C3H7MnNO6 (Pna21): calculated and measured properties

Volume. Calculations give 9.29 Å³/atom with r2SCAN+U+rVV10. In the lab it is 9.60 Å³/atom (150 K, diffraction).